Computed values

[DFT-r2SCAN] FeCo5Al6 (Cmmm): cell volume per atom = 11.3 Å³ per atom
[r2SCAN-L] A15 V3Ge, rhenium dopant on a vanadium site (Re_{V}), on 1 of 24 sublattice sites (remark: doubtful: it includes the strain energy of another functional's geometry): energy of substitution = -0.33 eV
[mBEEF] orthorhombic In2GaP2Sb (Imm2), (010) surface, 12.5 Å thin film: ionisation energy = 4.97 eV
[r2SCANh] cubic Cs2TeI6 (Fm-3m): calculated largest gap near EF = 2.104 eV, calculated HOMO-LUMO gap = 2.104 eV; vs expt.: optical gap = 1.59 eV (approximate, UV-visible diffuse reflectance)
[r2SCAN+rVV10] orthorhombic WNiSi (Pnma), (001) surface, 13.9 Å thin film: electron work function = 4.61 eV
[DFT-HSE06] orthorhombic ScGe2 (Cmcm), (001) surface, 3.8 Å thin film: calculated band gap Eg = 0.00 eV; vs expt.: bulk ScGe2 (Cmcm): band gap = 0 eV (a metal, no gap)
[SevenNet-l3i5+D3(BJ) (machine-learned potential)] Mg2PbSnS4 (P2/m), neutral Sn interstitial, 32-atom cell, from the pure elements (remark: doubtful): energy of formation = 2.19 eV
[DFT-HSE06] tetragonal Au2Ag (I4_1/amd): DOS near EF (about ±0.4 eV) = 0.258 states/eV per atom
[DFT-HSE06] A15 Nb3Ir, lithium dopant on a niobium site (Li_{Nb}), on 1 of 24 sublattice sites (remark: doubtful): energy of substitution = 1.76 eV
[DFT-PBEsol] monoclinic Tl2Pb2Se3 (C2/m), (110) surface, 12.4 Å thin film: electron affinity χ = 3.83 eV
[DFT (LDA)] tetragonal CuIn5S4Se4 (P-42m), neutral selenium monovacancy (V_{Se}), 28-atom supercell, elemental reference states (remark: doubtful: it includes the strain energy of another functional's geometry): energy of formation = 2.07 eV
[PBEsol+DMFT] orthorhombic PtNi2 (Cmcm), (001) surface, 9.2 Å thin film: calculated band gap Eg = 0.00 eV
[DFT-r2SCAN] MgNiSi (P4/nmm), Al substituting for Ni, 1 in 8: lattice parameter a = 3.850 angstrom, length of lattice vector c = 6.119 angstrom, average bond length at the dopant site (4 nearest neighbors) = 2.472 angstrom, relative change in volume per atom = 1.562 %
[DFT-r2SCAN] monoclinic ordered Zn0.5Hg0.5Te0.25Se0.75 (Cm): cell volume per atom = 27.4 Å³ per atom
[TASK] monoclinic SrAgCrTe3 (P2_1/m): calculated band gap Eg = 0.00 eV
[DFT-HSE06] rhombohedral Ag4Cu3Al (R3m), (11-20) surface, 5.6 Å thin film (remark: doubtful: the k-mesh, or the interpolation on it, may be too coarse): DOS near EF (about ±0.2 eV) = 0.236 states/eV per atom